Simulation summary

I1 P1 Zn2 (P3m1) was studied in DFT (LDA), where its formation energy equals -0.38 eV/atom.

Al2SbAs (Pca21) (2 + 2 superlattice) was studied in PET-OMat-S (machine-learned potential), where its elastic Debye temperature equals 319.3 K.

Cr1 Nb1 P4 Ta2 (Pmm2) ((1+1) SL) was studied in DFT-PBE, where its formation energy equals -0.79 eV/atom.

Within DFT-PBE, Ba3 Bi1 Sb1 Sr1 (Imm2) ((1+1) SL) is found to have a density of 5.228 g/cm³, a mean distance to the nearest neighbour of 3.578 Å, a lattice constant a of 5.269 Å, a lattice constant b of 5.315 Å, a lattice constant c of 18.84 Å and a mean distance from Bi to its 9 nearest neighbours of 3.734 Å.

Within revPBE, matlockite-type BaFBr (P4/nmm) is found to have a mean electron effective mass of 0.58 m_e.

Al1 Ga2 In1 Sb4 (P-4m2) ((2+2) SL) was studied in DFT-PBE, where its formation energy equals -0.14 eV/atom.

Within PBE+rVV10L, Nb1 S2 Se2 Ta1 (P3m1) ((2+2) SL) (remark: doubtful) is found to have a density of states within about 0.4 eV of the Fermi level of 0.667 states/eV per atom.

Al1 B1 In2 N4 (P3m1) ((2+2) SL) was studied in DFT-PBE, where its density equals 5.562 g/cm³, its mean distance to the nearest neighbour equals 1.841 Å, its lattice constant a equals 3.228 Å, its lattice constant c equals 21.41 Å, its mean distance from Al to its 4 nearest neighbours equals 1.936 Å and its mean distance from B to its 4 nearest neighbours equals 1.820 Å.

GaAlSb2 (Cm) was studied in WC (remark: doubtful: it includes the strain energy of another functional's geometry), where its formation energy equals -0.14 eV/atom.

Within SevenNet-0 (machine-learned potential), Hf1 O8 Si2 Ti1 (Cmmm) ((2+2) SL) is found to have a volume of 9.8 Å³/atom.

PdPtGeSi (Pm) (1 + 1 superlattice) was studied in revPBE (remark: doubtful: it includes the strain energy of another functional's geometry), where its formation energy equals -0.51 eV/atom.

Within PBE+D3, lithium gallium sulfide (P-3m1) is found to have a volume of 16.3 Å³/atom. When LiGaS2 (Pna21) is measured, the volume is 20.01 Å³/atom (diffraction).

Within PBE+D3(BJ), a free-standing 2D crystal of tungsten disulphide (2L, θ = 180°, S atop W) is found to have an electron affinity of 3.88 eV.

Co1 Mn1 O6 Ru2 (R3) ((1+1) SL) was studied in PET-OMat-S (machine-learned potential) (remark: not the ground state), where its bulk modulus equals 184 GPa.

zirconium mononitride (P6<sub>3</sub>/mmc) was studied in LAK, where its volume equals 12.4 Å³/atom. Experimentally, ZrN (Fm-3m) has a volume of 11.99 Å³/atom (diffraction).

A sheet of NbSSe was studied in DFT-r2SCAN, where its density of states within about 0.2 eV of the Fermi level equals 0.886 states/eV per atom.